Computed values

With DFT-LDA, we obtain for a free-standing 2D crystal of ordered SnSe0.5Te0.5 (P21/m, No. 11) (2 monolayers) an E_vac − E_VBM of 4.55 eV.
Measurements on GaSe (P-6m2) find an ionisation energy of 5.4 eV (ultraviolet photoemission in ultrahigh vacuum). Calculations on a sheet of gamma-GaSe (R3m) (3 layers) with PBEsol+D3(BJ) (remark: doubtful) yield an E_vac − E_VBM of 5.14 eV.
Calculations on the (110) face of chalcopyrite lithium indium telluride (I-42d, No. 122) (9.2-Å-thick slab) with HSE06@PBE yield an E_vac − E_VBM of 6.08 eV.
Calculations on the (110) surface of MoReS2Te2 (Imm2) (10.0 Å film) with DFT (PBEsol) yield an E_vac − E_VBM of 4.72 eV.
With HSE06@PBE, we obtain for the (0001) face of phenacite-type germanium(IV) nitride (6.2-Å-thick slab) an E_vac − E_VBM of 7.07 eV.
Calculations on the (001) surface of β-TaNO (P21/c) (10.2 Å film) with DFT (PBE) yield an E_vac − E_VBM of 6.90 eV.
With DFT (PBE), we obtain for the (010) surface of ScInN2 (C2/m) (6.5 Å film) an E_vac − E_VBM of 4.35 eV.
When MoS2 (2H monolayer, P63/mmc) is measured, the ionisation energy is 6.02 eV (monolayer, UPS). With DFT-LDA, we obtain for a free-standing 2D crystal of 3R-molybdenum disulphide (R3m, No. 160) (2 monolayers) (remark: doubtful) an E_vac − E_VBM of 5.57 eV.
With DFT (PBEsol), we obtain for the (001) face of lead metagermanate (PbGeO3) (C2/m, No. 12) (6.7-Å-thick slab) an E_vac − E_VBM of 5.83 eV.
With HSE06@PBE, we obtain for a free-standing 2D crystal of ordered AlSe0.5S0.5 (R3m, No. 160) (2 monolayers) (remark: doubtful) an E_vac − E_VBM of 6.23 eV.
With HSE06 hybrid DFT, we obtain for Cl substituting for Br in a sheet of LiO4Br (1 in 4) an E_vac − E_VBM of 9.56 eV.
With HSE06@PBE, we obtain for the (010) surface of Ga2AlPAs2 (Imm2) (5.9 Å film) an E_vac − E_VBM of 5.78 eV.